First-principles data

| Compound | Space group | expt. | Theory | Result |
|---|---|---|---|---|
| hexagonal LiAgC₂ | P6̄m2 | - | hybrid DFT (HSE06) | calculated Eg (direct) 3.31 eV; calculated Eg (with SOC) 2.24 eV |
| Rb2KBi | P63/mmc | - | hybrid DFT (HSE06) | calculated Eg (direct) 0.46 eV; calculated Eg (with SOC) 0.00 eV |
| delafossite AgCrO2 | R-3m | smallest direct gap = 2.9 eV (powder, diffuse reflectance) | hybrid DFT (HSE06) | calculated Eg (direct) 3.76 eV |
| Rb5CuAs2 | P63/mmc | - | hybrid DFT (HSE06) | calculated Eg (direct) 0.90 eV; calculated Eg (with SOC) 0.69 eV |